Computed values

| crystal | symmetry | system | experiment | functional | remark | result |
|---|---|---|---|---|---|---|
| SnLa$_{3}$ | Pm$\bar{3}$m | - | - | PET-MAD-S 1.6 (machine-learned potential) | - | Hill shear modulus 11.32 GPa; modulus of elasticity (Hill average) 31.29 GPa; elastic stiffness c11 52.34 GPa; elastic stiffness c12 40.30 GPa; elastic stiffness c44 17.25 GPa; Poisson's ratio (Voigt–Reuss–Hill average) 0.382 |
| Co$_{3}$Ir$_{3}$MoNb | Pm | - | - | MACE-MPA-0 (machine-learned potential) | - | Hill shear modulus 130.6 GPa; modulus of elasticity (Hill average) 339.6 GPa |
| Zn$_{4}$MnS$_{5}$ | P6$_{3}$mc | - | - | SevenNet-0 (machine-learned potential) | - | Hill shear modulus 24.78 GPa; modulus of elasticity (Hill average) 65.98 GPa; total energy with respect to the P3m1 configuration with 20% unlike-atom pairs -0.767 meV atom⁻¹; Poisson's ratio (Voigt–Reuss–Hill average) 0.331; isotropic aggregate V$_{P}$ 5.057 km s⁻¹; v$_{t}$ (polycrystal) 2.539 km s⁻¹ |
| Sn$_{2}$VTiS$_{8}$ | C2/m | - | - | MACE-MPA-0 (machine-learned potential) | - | Hill shear modulus 23.32 GPa; modulus of elasticity (Hill average) 59.22 GPa |
| cubic CsPbCl3 | Pm-3m | - | shear modulus = 5.67 GPa (cubic perovskite, single crystal, 323 K, isotropic Hill average from single-crystal elastic constants, ultrasonic pulse), C44 = 5.04 GPa (by ultrasound) | GGA-PBEsol | - | Hill shear modulus 10.01 GPa; modulus of elasticity (Hill average) 26.51 GPa; elastic stiffness c11 59.34 GPa; elastic stiffness c12 8.06 GPa; elastic stiffness c44 4.68 GPa |
| HfZrGeTiO$_{8}$ | I$\bar{4}$ | - | - | SevenNet-0 (machine-learned potential) | - | Hill shear modulus 56.66 GPa; modulus of elasticity (Hill average) 155.5 GPa; elastic stiffness c11 345.1 GPa; elastic stiffness c12 167.7 GPa; elastic stiffness c13 127.8 GPa; elastic stiffness c33 298.8 GPa |
| SnPb$_{2}$Se$_{3}$ | P$\bar{3}$m1 | fixed Pb$_{2}$SnS$_{3}$ cell | - | GGA-PBEsol | doubtful | Hill shear modulus 37.08 GPa; modulus of elasticity (Hill average) 96.87 GPa; elastic stiffness c11 132.8 GPa; elastic stiffness c12 44.46 GPa; elastic stiffness c13 72.67 GPa; elastic stiffness c33 104.9 GPa |
| 4H-silicon | - | - | Si (Fd-3m): shear modulus = 64.5 GPa, Young's modulus = 163 GPa (single crystal, listed for {111} crack plane) | GFN1-xTB (tight binding) | - | Hill shear modulus 45.63 GPa; modulus of elasticity (Hill average) 115.8 GPa; elastic stiffness c11 150.6 GPa; elastic stiffness c12 55.63 GPa; elastic stiffness c13 43.02 GPa; elastic stiffness c33 166.4 GPa |
| Ga$_{2}$InScO$_{6}$ | P$\bar{3}$m1 | - | - | GGA-PBEsol | - | Hill shear modulus 80.41 GPa; modulus of elasticity (Hill average) 211.5 GPa; elastic stiffness c11 290.1 GPa; elastic stiffness c12 152.1 GPa; elastic stiffness c13 139.3 GPa |
| NbTaAg$_{2}$O$_{6}$ | R$\bar{3}$ | - | - | SevenNet-l3i5 (machine-learned potential) | - | Hill shear modulus 60.24 GPa; modulus of elasticity (Hill average) 161.4 GPa; elastic stiffness c11 254.9 GPa; elastic stiffness c12 113.7 GPa; elastic stiffness c13 133.0 GPa; elastic stiffness c33 237.9 GPa |
| TiZrH$_{2}$ | Pmm2 | - | - | PET-OMat-S (machine-learned potential) | - | Hill shear modulus 22.15 GPa; modulus of elasticity (Hill average) 62.37 GPa |
| Al$_{2}$Ga$_{2}$Bi$_{2}$Se$_{9}$ | Pbam | - | - | MACE-MPA-0 (machine-learned potential) | - | Hill shear modulus 13.93 GPa; modulus of elasticity (Hill average) 35.36 GPa; Poisson's ratio (Voigt–Reuss–Hill average) 0.269; isotropic aggregate V$_{P}$ 2.933 km s⁻¹; v$_{t}$ (polycrystal) 1.649 km s⁻¹; Debye characteristic temperature from elastic data 178.7 K |
| zinc-blende SiGe | F$\bar{4}$3m | - | - | GFN1-xTB (tight binding) | - | Hill shear modulus 38.83 GPa; modulus of elasticity (Hill average) 99.60 GPa; elastic stiffness c11 114.0 GPa; elastic stiffness c12 57.41 GPa; elastic stiffness c44 48.00 GPa |
| Al$_{6}$Co$_{7}$Ti$_{4}$ | Im$\bar{3}$m | - | - | MACE-MPA-0 (machine-learned potential) | - | Hill shear modulus 55.90 GPa; modulus of elasticity (Hill average) 149.9 GPa; elastic stiffness c11 205.5 GPa; elastic stiffness c12 132.2 GPa; elastic stiffness c44 74.23 GPa; Poisson's ratio (Voigt–Reuss–Hill average) 0.341 |
| EuMnSb2 | I4/mmm | - | - | PET-OMat-S (machine-learned potential) | not the ground state | Hill shear modulus 24.88 GPa; modulus of elasticity (Hill average) 50.08 GPa; elastic stiffness c11 57.36 GPa; elastic stiffness c12 14.61 GPa; elastic stiffness c13 0.06 GPa; elastic stiffness c33 25.57 GPa |
| CuAu-ordered Ga2AsSb | P-4m2 | on the lattice of Al2AsSb | - | PET-OMat-S (machine-learned potential) | - | Hill shear modulus 32.92 GPa; modulus of elasticity (Hill average) 81.67 GPa; elastic stiffness c11 101.7 GPa; elastic stiffness c12 19.38 GPa; elastic stiffness c13 36.92 GPa; elastic stiffness c33 82.40 GPa |
| wurtzite aluminum phosphide | P6$_{3}$mc | - | - | PW91 | - | Hill shear modulus 45.19 GPa; modulus of elasticity (Hill average) 114.2 GPa; elastic stiffness c11 146.1 GPa; elastic stiffness c12 53.97 GPa; elastic stiffness c13 38.76 GPa |
| AlCuCo | P3m1 | - | - | MACE-MPA-0 (machine-learned potential) | - | Hill shear modulus 55.94 GPa; modulus of elasticity (Hill average) 147.7 GPa; elastic stiffness c11 213.9 GPa; elastic stiffness c12 94.45 GPa; elastic stiffness c13 90.01 GPa; elastic stiffness c33 259.8 GPa |
| Mo$_{3}$Ti$_{3}$SiGe$_{2}$ | P$\bar{6}$2m | - | - | PET-OMat-S (machine-learned potential) | - | Hill shear modulus 73.51 GPa; modulus of elasticity (Hill average) 193.1 GPa; elastic stiffness c11 288.5 GPa; elastic stiffness c12 142.7 GPa; elastic stiffness c13 118.8 GPa; elastic stiffness c33 232.8 GPa |
| PbSiGe$_{2}$ | P$\bar{4}$m2 | - | - | SevenNet-l3i5 (machine-learned potential) | - | Hill shear modulus 19.77 GPa; modulus of elasticity (Hill average) 53.81 GPa; elastic stiffness c11 93.79 GPa; elastic stiffness c12 46.68 GPa; elastic stiffness c13 52.95 GPa; elastic stiffness c33 87.17 GPa |
| Cd$_{4}$SSe$_{3}$ | Pmmm | - | - | MACE-MPA-0 (machine-learned potential) | - | Hill shear modulus 27.41 GPa; modulus of elasticity (Hill average) 71.37 GPa |
| cubic perovskite magnesium titanate | - | - | - | WC | - | Hill shear modulus 91.60 GPa; modulus of elasticity (Hill average) 237.5 GPa; elastic stiffness c11 365.2 GPa; elastic stiffness c12 109.2 GPa; elastic stiffness c44 73.03 GPa |
| SbAsF6 | Pm | - | - | PET-MAD-S 1.6+D3(BJ) (machine-learned potential) | doubtful: it relaxed to a cell whose proportions differ from the given one's by over 8% | Hill shear modulus 6.91 GPa; modulus of elasticity (Hill average) 18.41 GPa; Poisson's ratio (Voigt–Reuss–Hill average) 0.332 |
| CrGeSeTe | R3m | - | - | MACE-MPA-0 (machine-learned potential) | - | Hill shear modulus 13.50 GPa; modulus of elasticity (Hill average) 36.96 GPa; elastic stiffness c11 86.43 GPa; elastic stiffness c12 38.49 GPa; elastic stiffness c13 34.17 GPa; elastic stiffness c33 51.84 GPa |